Crystal  Space group  System  experiment  Functional  Remark  Ionization potential [eV]
trigonal Te  -  (0001) surface plane, 6.0 Å thick layer  Te (P3121): ionisation energy 4.9 eV (photoemission threshold)  LDA  -  5.55
CaLiAs  P-62m, #189  (10-10) surface plane, 18.6 Å thick layer  -  r²SCAN  -  3.06
Ti2N2O  Cmc21  (010) surface, 6.1 Å film  -  PW91  -  4.50
zincblende InN  -  (110) surface plane, 5.3 Å thick layer  -  PBE+D3(BJ)  -  5.15
InSe  -  2D slab  -  PBE0@PBE  -  6.15
ZrTiN2Cl2  P2/m, #10  2D slab, 1L  -  PBE+D3(BJ)  -  6.72
Sn2ZrPtS4Se4  -  2D slab  -  GGA-PBE  -  5.86
beta-Ge3N4  -  (0001) surface plane, 6.2 Å thick layer  -  r²SCAN  -  6.51
CdSnMoO6  P312, #149  (11-20) surface plane, 5.3 Å thick layer  -  revTPSS  -  7.51
InTe  -  Sn substitutional on In (Sn_In) in a sheet, substitution level 1/18  -  HSE  -  4.22
ordered GaTe0.5Se0.5  -  2D slab  -  PBE0@PBE  doubtful  5.76
Cd2Br3Cl  -  sheet  -  PBE0@PBE  -  8.50
B1 LiH  -  (110) surface plane, 14.2 Å thick layer  -  r²SCAN  -  4.61
Bi3SbSeTe5  Cm, #8  2D slab, 2-layer stack  -  rVV10  doubtful  5.36
Ge4H  -  2D slab, bromine replacing the outermost hydrogen  -  rSCAN  -  5.74
monoclinic GaAlO3  C2/m, #12  (100) surface plane, 5.8 Å thick layer  -  GGA-PBEsol  -  6.87
ordered Al0.5Ga0.5As  Cm, #8  (010) surface plane, 7.9 Å thick layer  -  LDA  -  5.57
SrMg2FeH8  P-3m1, #164  (10-10) surface plane, 11.7 Å thick layer  -  MS2  doubtful  4.45
CaC2-I  I4/mmm  (110) surface, 10.8 Å film  -  HSE06@PBE  -  5.82
CdI2  -  2D slab, with +1% equibiaxial strain applied in the sheet plane  -  LDA  -  6.52
Hg2ZnTe3  -  (010)-cut slab, approx. thickness: 13 Å, orientation: {110} (parent cubic basis), substitution: S for outermost Te  -  RPBE+D3  -  4.92
KAuS  Cmcm, #63  (100) surface plane, 9.4 Å thick layer  -  r2SCAN+D4  -  4.43
GeTe  -  (11-20) film, about 13 Å thick, with Cd for the outermost Ge  -  r²SCAN  -  4.80
MgZnSe2  R3m  (11-20) surface, 6.1 Å film  -  PBEsol+D3(BJ)  -  5.82
Bi2O2Se  I4/mmm, #139  (101) surface plane, 11.1 Å thick layer  Bi2O2Se (I4/mmm): ionisation energy 5.1 eV (n-type, valence band level)  GGA-PBE  -  4.34
YGaAlN3  P2_1, #4  (100) surface plane, 5.1 Å thick layer  -  HSE06@PBE  -  4.24
Ta2O5  Pmmn  (010) surface, 6.5 Å film  -  HSE06@PBE  -  6.82
orthorhombic ZnGeN2  Pna21  (100) surface, 13.8 Å film  -  GGA-PBE  -  5.45
GaAlAsSb  P3m1, #156  (11-20) surface plane, 4.2 Å thick layer  -  GGA-PBEsol  -  5.43
Li2SnF6  P-31m, #162  (10-10) surface plane, 8.7 Å thick layer  -  HSE  -  10.58
2H β-GaSe  -  2D slab, 2-layer stack  GaSe (P-6m2): ionisation energy 5.4 eV (ultraviolet photoemission in ultrahigh vacuum)  optB86b-vdW  -  5.61
α-SnO  P4/nmm, #129  2D slab, 1L  SnO (P4/nmm): ionisation energy 4.65 eV (film, p-type, measured in air, photoelectron spectroscopy in air)  r2SCAN+D3(BJ)  -  5.70